First-principles data

With PBEsol, we obtain for Pt₂NiAl₃ [Fmmm] a ΔEf of -0.60 eV atom⁻¹.
Calculations on Cd5Se2Te3 [Immm] with r2SCAN yield a mass per unit volume of 7.009 g/cc, an average nearest-neighbor distance of 2.894 angstrom, a cell length a of 4.158 angstrom, a unit-cell parameter b of 5.957 angstrom, a c-axis lattice parameter of 21.10 angstrom and a mean Cd-site bond distance (CN = 6) of 2.969 angstrom.
With PBEsol, we obtain for NiZn7 [Fm-3m] (-3.6% biaxial strain in the (111) plane, other dimensions held) a density of states N(E) averaged over approximately EF ± 0.2 eV of 0.246 states/eV per atom, an E_strain of 35.02 meV/atom and an avg. in-plane stress (+ = tension) of -12.54 GPa.
Calculations on chalcopyrite AgInS2 [I-42d] (-0.5% uniaxial strain along [110]) with r2SCAN yield a cell volume per atom of 24.6 Å³ per atom. Measurements on unstrained AgInS2 (I-42d) find a volume of 24.16 Å³/atom (diffraction).
Calculations on Sb5GaP5As [Pmm2] (on the lattice of In5GaP5As) with r2SCAN yield a density of states N(E) averaged over approximately EF ± 0.4 eV of 0.466 states/eV per atom.
Calculations on NbCu₄ [R3̄m] with PBEsol+DMFT yield a largest persistent d-electron local moment in the paramagnet of 0.132 Bohr magnetons, a max. instantaneous d moment of 1.738 Bohr magnetons and a quasiparticle mass enhancement 1/Z of 1.047.
Calculations on SrCaZr2O6 [I-42m] with r2SCAN yield a mass per unit volume of 4.973 g/cc, an average nearest-neighbor distance of 2.179 angstrom, a cell length a of 5.710 angstrom, a c-axis lattice parameter of 8.320 angstrom and a mean Zr-site bond distance (CN = 6) of 2.089 angstrom.
With TASK, we obtain for Mg₂PbCl₆ [P3̄1m] a calculated bandgap energy of 5.83 eV.
Calculations on PuRh₃ [Pm3̄m] (+3% (110) biaxial strain) with r2SCAN yield a cell volume per atom of 16.2 Å³ per atom. In the lab, unstrained PuRh3 (Pm-3m) shows a volume of 16.51 Å³/atom (diffraction).
With r2SCAN, we obtain for CoPt6In [P4/mmm] (-1% biaxial strain in the (001) plane) (remark: not the ground state) a cell volume per atom of 15.3 Å³ per atom.
Calculations on Ag₄Al₅ [P1̄] with MACE-MPA-0 (machine-learned potential) yield a cell volume per atom of 16.6 Å³ per atom.
Calculations on Fe₄CoGa₅ [P4/mmm] with PBEsol yield a density of states N(E) averaged over approximately EF ± 0.2 eV of 0.968 states/eV per atom, a spin polarisation near the Fermi level of -69.06 % and a maximum atom-resolved spin moment of 0.762 Bohr magnetons.
With r2SCAN+D3(BJ), we obtain for RuO₄ [C2/c] (+2% (001) biaxial strain) a cell length a of 9.327 angstrom, a unit-cell parameter b of 4.393 angstrom, a c-axis lattice parameter of 8.220 angstrom, a mass per unit volume of 3.656 g/cc, an average nearest-neighbor distance of 1.689 angstrom and a shortest O–X distance (X in the first shell) of 1.688 angstrom. In experiments on unstrained RuO4 (monoclinic, C2/c), the density is 3.29 g/cm³ (298 K).
With PBEsol+SOC, we obtain for zinc-blende ZnPo a ΔEf of -0.07 eV atom⁻¹.
Calculations on CuGa₂Te₄ [C2] with HISS yield a density of states N(E) averaged over approximately EF ± 0.4 eV of 0.454 states/eV per atom.
Calculations on Sc₃Hf₂N₄ [R3̄m] with PET-OMAD-S (machine-learned potential) yield a Voigt–Reuss–Hill shear modulus of 88.25 GPa, an isotropic Young's modulus in the Voigt–Reuss–Hill (VRH) scheme of 225.1 GPa, an elastic stiffness coefficient c11 of 349.2 GPa, an elastic stiffness coefficient c12 of 91.02 GPa, an elastic stiffness coefficient c13 of 83.50 GPa and an elastic stiffness coefficient c33 of 294.2 GPa.